DFT results

crystal & symmetry & method & remark & result & experiment \\
\hline
NbRu2Al & P4/mmm & PBE & - & density 9.022 g/cm³; mean distance to the nearest neighbour 2.670 Å; lattice constant a 3.116 Å; lattice constant c 6.103 Å; mean distance from the Nb site to its 8 nearest neighbours 2.700 Å & - \\
monoclinic Nb6C5 & - & PBE & - & density 7.615 g/cm³; mean distance to the nearest neighbour 2.147 Å; lattice constant a 5.495 Å; lattice constant b 9.495 Å; lattice constant c 5.481 Å; β of the conventional cell 109.7 ° & a = 5.447, b = 9.435, c = 5.447 Å (diffraction, on the paper's own axes) \\
CdZnSe2 & P-4m2 & PBE & - & density 5.247 g/cm³; mean distance to the nearest neighbour 2.546 Å; lattice constant a 4.201 Å; lattice constant c 6.021 Å; shortest distance from Cd to another atom 2.668 Å & - \\
cubic F6 Ni1 Zr1 & Fm-3m, cubic & PBEsol & - & density 3.465 g/cm³; mean distance to the nearest neighbour 1.981 Å; lattice constant a 7.968 Å; mean distance from the Ni site to its 6 nearest neighbours 1.977 Å & - \\
rhombohedral C1 Cr1 Si1 Zr1 & R3m, rhombohedral & PBEsol & - & density 5.814 g/cm³; mean distance to the nearest neighbour 2.192 Å; lattice constant a 3.102 Å; lattice constant c 18.85 Å; mean distance from the Zr site to its 3 nearest neighbours 2.255 Å & - \\
tetragonal Bi1 O6 Sr2 Ta1 & I4/m, tetragonal & PBE & - & density 7.261 g/cm³; mean distance to the nearest neighbour 2.156 Å; lattice constant a 5.922 Å; lattice constant c 8.621 Å; mean distance from the Ta site to its 6 nearest neighbours 2.001 Å & - \\
tetragonal Bi1 La1 O6 Ti2 & P4/mmm, tetragonal & PBEsol & - & density 7.403 g/cm³; mean distance to the nearest neighbour 2.115 Å; lattice constant a 3.906 Å; lattice constant c 7.933 Å; mean distance from the Ti site to its 6 nearest neighbours 1.966 Å & - \\
cubic Ti1 Zn2 & Fd-3m, cubic & PBEsol & - & density 6.845 g/cm³; mean distance to the nearest neighbour 2.627 Å; lattice constant a 7.025 Å; mean distance from the Ti site to its 16 nearest neighbours 2.945 Å & - \\
fcc cobalt metal & - & PBE & - & density 8.990 g/cm³; mean distance to the nearest neighbour 2.488 Å; lattice constant a 3.518 Å; mean distance from the Co site to its 12 nearest neighbours 2.488 Å & density 8.79 g/cm³ (cubic, X-ray), a = 3.544 Å (β, fcc, 298 K) \\
trigonal C8 Si7 Ta1 & P3m1, trigonal & PBE & - & density 4.475 g/cm³; mean distance to the nearest neighbour 1.912 Å; lattice constant a 3.125 Å; lattice constant c 20.78 Å; mean distance from the Ta site to its 4 nearest neighbours 2.075 Å & - \\
rhombohedral Cd1 N2 V1 & R-3m, rhombohedral & PBE & - & density 7.102 g/cm³; mean distance to the nearest neighbour 2.159 Å; lattice constant a 3.029 Å; lattice constant c 16.90 Å; mean distance from the Cd site to its 6 nearest neighbours 2.460 Å & - \\
rhombohedral Al2 Hf1 O6 Pb1 & R32, rhombohedral & PBEsol & - & density 8.523 g/cm³; mean distance to the nearest neighbour 1.973 Å; lattice constant a 5.301 Å; lattice constant c 12.86 Å; mean distance from the Pb site to its 12 nearest neighbours 2.676 Å & - \\
trigonal Al2 Ga1 In1 O6 & P-3m1, trigonal & PBEsol & - & density 5.415 g/cm³; mean distance to the nearest neighbour 1.915 Å; lattice constant a 3.163 Å; lattice constant c 11.84 Å; mean distance from the Al site to its 5 nearest neighbours 1.859 Å & - \\
orthorhombic Ga8 Pb3 & Immm, orthorhombic & r²SCAN & - & density 7.927 g/cm³; mean distance to the nearest neighbour 2.720 Å; lattice constant a 4.286 Å; lattice constant b 4.387 Å; lattice constant c 26.28 Å; mean distance from the Pb site to its first shell of neighbours 3.385 Å & - \\
tetragonal Ge1 O2 Zn1 & P4mm, tetragonal & rev-vdW-DF2 & - & density 4.688 g/cm³; mean distance to the nearest neighbour 2.022 Å; lattice constant a 3.789 Å; mean distance from the Ge site to its 4 nearest neighbours 2.116 Å & - \\
orthorhombic Ag3 Au1 S2 & Ibam, orthorhombic & PBEsol & - & density 7.819 g/cm³; mean distance to the nearest neighbour 2.392 Å; lattice constant a 7.560 Å; lattice constant b 8.692 Å; lattice constant c 7.559 Å; mean distance from the Au site to its 4 nearest neighbours 2.560 Å & Ag3 Au1 S2 (uytenbogaardtite, R-3c): density 8.3 g/cm³ \\
rhombohedral As8 Ge3 Sn3 & R-3m, rhombohedral & PBE & - & density 5.465 g/cm³; mean distance to the nearest neighbour 2.603 Å; lattice constant a 8.078 Å; lattice constant c 18.93 Å; mean distance from the As site to its first shell of neighbours 2.689 Å & - \\
Zr3W3Zn4 & Amm2 & PBE & - & density 10.51 g/cm³; mean distance to the nearest neighbour 2.539 Å; lattice constant a 3.562 Å; lattice constant b 9.809 Å; lattice constant c 9.834 Å; mean distance from the Zr site to its 6 nearest neighbours 2.747 Å & - \\
trigonal Al1 B1 In2 N4 & P3m1, trigonal & PBEsol & - & density 5.691 g/cm³; mean distance to the nearest neighbour 1.852 Å; lattice constant a 3.219 Å; lattice constant c 10.52 Å; mean distance from the B site to its 4 nearest neighbours 1.812 Å & - \\
tetragonal O9 Pb3 Sn2 Zr1 & P4mm, tetragonal & PBEsol & - & density 8.684 g/cm³; mean distance to the nearest neighbour 2.138 Å; lattice constant a 4.104 Å; lattice constant c 12.42 Å & - \\
tetragonal Hf1 Mn2 O9 Sr3 & P4/mmm, tetragonal & PBE & not the ground state & density 6.207 g/cm³; mean distance to the nearest neighbour 2.095 Å; lattice constant a 3.989 Å; lattice constant c 11.69 Å; mean distance from the Mn site to its 6 nearest neighbours 1.954 Å & - \\
HfZrSi2O8 & C2/m & r²SCAN & - & density 4.927 g/cm³; mean distance to the nearest neighbour 1.778 Å; lattice constant a 14.63 Å; lattice constant b 3.044 Å; lattice constant c 6.873 Å; β of the conventional cell 92.02 ° & - \\
TiWAl2Co2 & Pm & PBE & - & density 8.315 g/cm³; mean distance to the nearest neighbour 2.484 Å; lattice constant a 4.785 Å; lattice constant b 4.927 Å; lattice constant c 6.836 Å; β of the conventional cell 90.22 ° & - \\
alpha-gallium sesquioxide & - & LDA & - & density 6.615 g/cm³; mean distance to the nearest neighbour 1.911 Å; lattice constant a 4.950 Å; lattice constant c 13.31 Å; mean distance from the Ga site to its 6 nearest neighbours 1.983 Å & density 6.4762 g/cm³ (α (corundum), 297 K, X-ray density), a = 4.982, c = 13.433 Å (powder) \\